Calculated properties

With DFT (PBE), we obtain for Sn substituting for Sb in InGaAsSb (P3m1) (under +0.5% of biaxial strain in the (0001) plane (on the ordered crystal's own axes), 25% Sn) an a-axis length of 4.393 Å, a c of 7.319 Å, an avg. dopant–NN distance (4 neighbors) of 2.765 Å and a ΔV/V (per-atom volumes) of 0.986 %. With DFT (PBEsol), we obtain for a Mn substitutional on Cr in tetragonal BaCr2As2 (I4/mmm) (1 in 10) (remark: not the ground state) an a-axis length of 3.943 Å, a c of 13.08 Å, an avg. dopant–NN distance (4 neighbors) of 2.403 Å and a ΔV/V (per-atom volumes) of -0.419 %. Calculations on orthorhombic Au3CuNi2Sn2 (Amm2) with DFT (PBEsol) yield an a-axis length of 4.114 Å, a b lattice parameter of 5.666 Å and a c of 11.15 Å. Calculations on Ru2Pt (C2/m) with DFT (PBEsol) yield an a-axis length of 9.918 Å, a b lattice parameter of 2.711 Å, a c of 6.384 Å, a D_calc of 15.86 g cm⁻³, a mean nearest-neighbor separation of 2.613 Å and a lattice angle β of the conventional cell of 104.3 °. With DFT (PBE), we obtain for lautite (CuAsS) an a-axis length of 11.43 Å, a b lattice parameter of 3.825 Å and a c of 5.465 Å. In the lab, it shows a = 11.356, b = 3.754, c = 5.453 Å (diffraction, on the paper's own axes). Calculations on monoclinic W3GeSi5 (Cm) with DFT (PBEsol) yield an a-axis length of 8.509 Å, a b lattice parameter of 3.221 Å and a c of 9.673 Å. With DFT (PBE), we obtain for hexagonal FeNi (P-6m2) an a-axis length of 2.513 Å, a c of 4.128 Å, a D_calc of 8.422 g cm⁻³, a mean nearest-neighbor separation of 2.513 Å and a min. internuclear distance of 2.513 Å. In the lab, FeNi (tetrataenite, P4/mmm) shows a density of 8.28 g/cm³. With DFT (PBEsol), we obtain for hexagonal TiAl (P-6m2) an a-axis length of 2.850 Å, a c of 4.618 Å, a D_calc of 3.825 g cm⁻³, a mean nearest-neighbor separation of 2.835 Å and a min. internuclear distance of 2.835 Å. In experiments on TiAl (γ, tetragonal, P4/mmm), the density is 3.84 g/cm³. Calculations on pyrite CuS2 with DFT (PBE) yield an a-axis length of 5.813 Å. Measurements on CuS2 (Pa-3) find a = 5.79 Å (pyrite, synthesized under high pressure). With DFT (PBEsol), we obtain for orthorhombic HfTi2GeO8 (C222) an a-axis length of 5.363 Å, a b lattice parameter of 9.825 Å and a c of 5.374 Å. Calculations on a Nb substitutional on Ta (site 1 of 2) in rhombohedral NaLiTa2O6 (R3) (1 in 8) with DFT (PBEsol) yield an a-axis length of 5.343 Å, a c of 13.74 Å, an avg. dopant–NN distance (6 neighbors) of 1.989 Å and a ΔV/V (per-atom volumes) of -0.030 %. With r2SCAN meta-GGA, we obtain for a Ge substitutional on Si (6-fold site) in hexagonal NbReSi (P-62m) (16.7% Ge) an a-axis length of 6.795 Å, a c of 3.392 Å, an avg. dopant–NN distance (6 neighbors) of 2.505 Å and a ΔV/V (per-atom volumes) of 1.409 %. Calculations on a P substitutional on O in tetragonal Ba2CuO2Se (P4/mmm) (1 in 8) with DFT (PBE) yield an a-axis length of 4.135 Å, a c of 7.697 Å, an avg. dopant–NN distance (2 neighbors) of 2.155 Å and a ΔV/V (per-atom volumes) of 4.144 %. With DFT (PBE), we obtain for Ba2YCu3O8 (P4/mmm) an a-axis length of 3.914 Å and a c of 11.61 Å. Calculations on Sb substituting for Te (next to 3 Mo) in TiMoTe4 (P-6m2) (1 in 16) with rev-vdW-DF2 yield an a-axis length of 3.649 Å, a c of 13.61 Å, an avg. dopant–NN distance (3 neighbors) of 2.764 Å and a ΔV/V (per-atom volumes) of -0.535 %. With DFT (PBE), we obtain for orthorhombic Ni2AlAs (Pmn2_1) (under -0.8% of biaxial strain in the (001) plane (on the ordered crystal's own axes)) an a-axis length of 3.483 Å, a b lattice parameter of 5.350 Å and a c of 5.785 Å. With r2SCAN meta-GGA, we obtain for monoclinic ordered Ga0.5Al0.5Sb (Pm) an a-axis length of 7.548 Å, a b lattice parameter of 4.358 Å and a c of 10.66 Å. Calculations on Pt3SSe5 (R3) with PBE+D3(BJ) yield an a-axis length of 6.474 Å, a c of 14.44 Å, a D_calc of 9.621 g cm⁻³, a mean nearest-neighbor separation of 2.476 Å and a mean interlayer d-spacing of 4.813 Å. Calculations on galena (PbS) with DFT (PBEsol) yield an a-axis length of 5.895 Å, a D_calc of 7.759 g cm⁻³, a mean nearest-neighbor separation of 2.947 Å and a min. internuclear distance of 2.947 Å. Experiment gives it a = 5.936 Å (cubic, 299 K) and a density of 7.6 g/cm³ (rock salt, 300 K). Calculations on an As substitutional on Si in orthorhombic NiSi2 (Immm) (under +2% of biaxial strain in the (110) plane, 1 in 16) with DFT (PBEsol) yield an a-axis length of 3.787 Å, a b lattice parameter of 3.887 Å, a c of 5.497 Å, an avg. dopant–NN distance (4 neighbors) of 2.415 Å and a ΔV/V (per-atom volumes) of 1.026 %. With DFT (PBEsol), we obtain for Ti substituting for Sc in ScAlO3 (R3c) (1 in 8) an a-axis length of 5.059 Å, a c of 13.17 Å, an avg. dopant–NN distance (6 neighbors) of 2.069 Å and a ΔV/V (per-atom volumes) of -0.225 %. With r2SCAN meta-GGA, we obtain for an Al substitutional on In in L21 LuAu2In (25% Al) an a-axis length of 6.826 Å, an avg. dopant–NN distance (8 neighbors) of 2.847 Å and a ΔV/V (per-atom volumes) of -1.933 %. With DFT (PBEsol), we obtain for hexagonal ZrWAlC (P-6m2) an a-axis length of 3.131 Å and a c of 13.90 Å. With DFT (PBEsol), we obtain for hexagonal WSi2 (P6_222) an a-axis length of 4.576 Å and a c of 6.603 Å. Experimentally, it has a = 4.614, c = 6.414 Å (CrSi2 type, hexagonal, 300 K). Calculations on tetragonal YRu2Si2 (I4/mmm) with r2SCAN meta-GGA yield an a-axis length of 4.168 Å and a c of 9.534 Å. As measured, it has a = 4.158, c = 9.546 Å (ThCr2Si2-type body-centered tetragonal, quoted experimental structure). With DFT (PBEsol), we obtain for monoclinic TiPtSi2 (Pm) an a-axis length of 5.592 Å, a b lattice parameter of 3.375 Å and a c of 12.85 Å. With DFT (PBEsol), we obtain for a Bi substitutional on Sn in rock-salt SnSe (25% Bi) an a-axis length of 5.988 Å, an avg. dopant–NN distance (6 neighbors) of 2.994 Å and a ΔV/V (per-atom volumes) of 1.866 %. With DFT (PBE), we obtain for LaBiAl2O6 (I-42m) an a-axis length of 5.377 Å, a c of 7.693 Å, a D_calc of 7.435 g cm⁻³, a mean nearest-neighbor separation of 2.039 Å and a min. internuclear distance of 1.923 Å. Calculations on Cr3NiSb4 (P-3m1) with DFT (PBEsol) yield an a-axis length of 3.949 Å, a c of 11.09 Å, a D_calc of 7.782 g cm⁻³, a mean nearest-neighbor separation of 2.654 Å and a min. internuclear distance of 2.598 Å. Calculations on MgSnAs2 (R3m) with DFT (PBE) yield an a-axis length of 4.341 Å and a c of 21.07 Å. With DFT (PBE), we obtain for Nb2WCN2 (P3m1) an a-axis length of 2.949 Å and a c of 8.640 Å. Calculations on an Al substitutional on Co (site 3 of 6) in trigonal Co3Zn2 (P3m1) (5.56% Al) with DFT (PBEsol) yield an a-axis length of 2.542 Å, a c of 20.55 Å, an avg. dopant–NN distance (12 neighbors) of 2.546 Å and a ΔV/V (per-atom volumes) of 0.845 %.